When Cr2MoFe (Fm-3m) is calculated with DFT (PBEsol) (remark: not the ground state), the theoretical energy band gap is 0.00 eV. When B20 CrGe is calculated with r2SCAN meta-GGA, the DOS near EF (about ±0.2 eV) is 0.536 states/eV per atom, the spin polarization near the Fermi level is -36.69 % and the largest local spin magnetic moment μ_spin is 2.033 μB. When ScAl4P5 (I-4) is calculated with DFT (PBEsol) (remark: without LO-TO splitting), the highest Γ-point phonon frequency is 418 cm^-1. We ran r2SCAN meta-GGA on Mo3Ir2Cu3 (Amm2) (remark: doubtful: it includes the strain energy of another functional's geometry) and found that its ΔHf is 0.15 eV/atom. When ScHfTaO6 (P42nm) is calculated with DFT (PBEsol) (remark: without LO-TO splitting), the highest Γ-point phonon frequency is 822 cm^-1. We ran DFT (PBEsol) on CsAlSeS (Ama2) (+1% uniaxial strain along [001]) and found that its static εr is 7.6. We ran HSE06 hybrid DFT on YCu3Si2 (Cmmm) and found that its DOS near EF (about ±0.2 eV) is 0.231 states/eV per atom. We ran DFT (PBEsol) on ZnAl4As4S (R3m) (biaxial ε∥ = +1.6%, (0001) plane) (remark: without LO-TO splitting) and found that its highest Γ-point phonon frequency is 438 cm^-1. When InGaZnO4 (R3m) (at 4 GPa) is calculated with DSH, the theoretical energy band gap is 4.26 eV. Experimentally, InGaZnO4 (R-3m) at ambient pressure has a band gap of 3.27 eV (powder, optical gap). When Al2In (Pmmn) is calculated with DFT-LDA, the DOS near EF (about ±0.2 eV) is 0.445 states/eV per atom. We ran HSE06 hybrid DFT on Sc2SiTe (R-3m) and found that its lowest q = 0 optical phonon frequency ν_opt (minus sign if imaginary) is 132.7 cm^-1. When NaAlI4 (I-4) is calculated with N12, the volume per atom is 56.5 Å3/atom. In experiments on NaAlI4 (Pnma), the volume is 41.29 Å³/atom (diffraction). We ran HISS on Al4N3P (Pm) (biaxial ε∥ = +3%, (001) plane) and found that its theoretical minimum direct energy gap is 2.174 eV, its strain energy per atom is 21.86 meV per atom and its average in-plane stress (tensile positive) is 9.241 GPa. When Hg3Sb2BrCl (P1) is calculated with DFT-LDA, the volume per atom is 31.1 Å3/atom. When CsCuAlF6 (C2) is calculated with DFT (PBEsol), the ΔHf is -2.73 eV/atom. When Cs2TiBr5I (I4mm) (-1% biaxial strain in the (110) plane) is calculated with r²SCANh+SOC, the theoretical energy band gap is 1.82 eV. When Ca2AuAs (Fm-3m) is calculated with r2SCAN meta-GGA, the volume per atom is 23.6 Å3/atom. We ran HSE06 hybrid DFT on NaNO2 (Imm2) and found that its volume per atom is 13.5 Å3/atom. Experimentally, NaNO2 (Imm2) has a volume of 13.92 Å³/atom (diffraction). When Cr4Zn (I4/m) is calculated with DFT (PBEsol), the volume per atom is 11.6 Å3/atom. When Zn2AgGa (P4/mmm) is calculated with SCAN+rVV10, the ΔHf is 0.05 eV/atom. We ran PET-OMAD-S (machine-learned potential) on PtPdIn (C2/m) (remark: without LO-TO splitting) and found that its highest Γ-point phonon frequency is 189 cm^-1. We ran DFT (PBEsol) on PbSi3CGe3 (Amm2) (+2.25% biaxial strain in the (010) plane, other dimensions held) and found that its lowest q = 0 optical phonon frequency ν_opt (minus sign if imaginary) is 45.73 cm^-1. When rutile-type IrO2 is calculated with r2SCAN meta-GGA, the out-of-plane (c-axis) ρλ product is 15.68 10⁻¹⁶ Ω m². We ran r2SCAN meta-GGA on SrCa2Ga4 (Immm) (biaxial ε∥ = +1.2%, (001) plane) and found that its volume per atom is 26.6 Å3/atom. We ran HISS on Zr2Nb2VN5 (P3m1) (on the lattice of Ta2Nb2VN5) and found that its theoretical energy band gap is 0.00 eV. When Hf2V2CN3 (P4/mmm) is calculated with HSE06 hybrid DFT, the theoretical energy band gap is 0.00 eV. We ran mBEEF on InGaMgO4 (R3m) and found that its theoretical energy band gap is 2.83 eV. When BaCaAg2P2 (P-3m1) is calculated with r2SCAN meta-GGA (remark: doubtful: the gap is so narrow that the bands may be inverted), the average electron effective mass is 0.62 m_e. When Hf3TiO8 (P-43m) is calculated with DD-r²SCANH, the theoretical minimum direct energy gap is 5.855 eV. We ran r2SCAN meta-GGA on Mg2KGaS4 (I-42m) and found that its ΔHf is -1.38 eV/atom. We ran HSE06 hybrid DFT on InGaAl4N3P3 (Cm) (-3% axial strain in the [100] direction) and found that its theoretical minimum direct energy gap is 1.429 eV, its strain energy per atom is 7.638 meV per atom and its σ (uniaxial, tension positive) is -5.104 GPa. When ScSb (P63/mmc) (P = 1 GPa) is calculated with DFT (PBEsol), the resistivity ρ at 300 K is 17.2 μΩ-cm.